formula; symmetry; system; measured; functional; remark; result
wolframite-type gallium tantalate; -; point defect La_Ta, 1-in-8 replacement; undoped GaTaO4 (P2/c): band gap 4.61 eV (powder, diffuse reflectance); r2SCAN50; -; "calculated widest gap near the Fermi level 3.129 eV; calculated gap between filled and empty levels 2.958 eV; net spin moment of the cell 2 μB; largest spin moment on one atom 0.512 μB"
MnCo₃(11-20) slab; P-6m2; film thickness 4.9 Å; -; DFT-PBEsol; doubtful: the cells may differ in a second way, such as a distortion that only some of them made, so their differences needn't come from the stated change; work function 4.21 eV